Computed values

Task: estimate the r2SCAN result for a sheet of InTe.
Answer: ionisation energy 5.67 eV

Q: What does r2SCAN give for a (100) slab of Ga2AlP3 in I-4m2 (3.9 Å film)?
A: The ionisation energy is 6.00 eV.

Task: estimate the LDA result for a nanosheet of MoTe4Br in P-1 (1 layer).
Answer: ionisation energy 5.38 eV

Q: What does PBEsol give for a (11-20) slab of InAlO3 in R3c (10.3 Å film)?
A: The ionisation energy is 6.67 eV.

As measured, SiO2 (amorphous) has an ionisation energy of 9.4 eV.
Task: estimate the PBEsol+D3(BJ) result for a (100) slab of stishovite (silica) in P42/mnm (8.4 Å film).
Answer: ionisation energy 8.66 eV

When ZnS (phase not stated) is measured, the ionisation energy is 7.5 eV (photothreshold).
Task: estimate the HSE06@PBE result for a (10-10) slab of wurtzite zinc sulfide (13.1 Å film).
Answer: ionisation energy 6.78 eV

Q: What does AM05 give for a (11-20) slab of InAl2Sb3 in P3m1 (9.0 Å film)?
A: The ionisation energy is 4.62 eV.

Task: estimate the RPBE+D3 result for a nanosheet of Bi2InSbTe6 in Pm (1 layer) (remark: doubtful).
Answer: ionisation energy 5.24 eV

Q: What does PBE give for a (010) slab of In4P2AsSb in Cm (8.6 Å film)?
A: The ionisation energy is 4.85 eV.

Q: What does PBEsol give for a (0001) slab of 4H-germanium in P63/mmc (13.1 Å film, hydrogen-capped)?
A: The ionisation energy is 4.32 eV.

Task: estimate the HSE06@PBE result for a (010) slab of MgCdHgTe3 in Imm2 (6.9 Å film).
Answer: ionisation energy 5.66 eV

Q: What does PBE0@PBE give for the (001) surface of Al2Si2O7 in C2/c (13.2 Å film)?
A: The ionisation energy is 8.32 eV.

Q: What does HSE06 give for a (11-20) slab of ordered AlAs0.5Sb0.5 in R3m (8.5 Å film)?
A: The ionisation energy is 5.48 eV.

Task: estimate the r2SCAN+D3(BJ) result for a nanosheet of gamma-indium sulfide in P-3m1 (3 layers).
Answer: ionisation energy 7.01 eV

Task: estimate the PBEsol result for a neutral Bi-on-Sb antisite in a sheet of Bi4Sb2Te9 (30-atom cell).
Answer: ionisation energy 5.19 eV

Q: What does r2SCAN give for a (110) film of CdSe (about 8 Å thick, with S for the outermost Se)?
A: The ionisation energy is 5.43 eV.

Task: estimate the r2SCAN result for a (001) slab of KSbSe2 in P2/c (18.8 Å film).
Answer: ionisation energy 5.03 eV

Task: estimate the optB88-vdW result for a nanosheet of ordered SnS1.4Se0.6 in Cm (2 layers) (remark: doubtful).
Answer: ionisation energy 6.63 eV

Task: estimate the PBE result for the (110) surface of ZrSiO4 in I41/amd (7.0 Å film).
Answer: ionisation energy 7.73 eV

Task: estimate the PBE result for a nanosheet of ordered SiAs0.5P0.5 (remark: doubtful).
Answer: ionisation energy 5.54 eV

In the lab, In2O3 (Ia-3) shows an ionisation energy of 8.15 eV.
Q: What does HSE06@PBE give for a (0001) slab of corundum-type indium oxide (7.3 Å film)?
A: The ionisation energy is 7.64 eV.

Q: What does PBEsol give for a (11-20) slab of InGa3AlP5 in R3m (5.9 Å film)?
A: The ionisation energy is 5.45 eV.

Measurements on GaSe (P-6m2) find an ionisation energy of 5.4 eV (ultraviolet photoemission in ultrahigh vacuum).
Q: What does PBE+D3(BJ) give for a nanosheet of gallium selenide in P-6m2 (3 layers)?
A: The ionisation energy is 5.31 eV.

Q: What does LDA give for a nanosheet of HfSnS4 in C2/m (2 layers)?
A: The ionisation energy is 6.69 eV.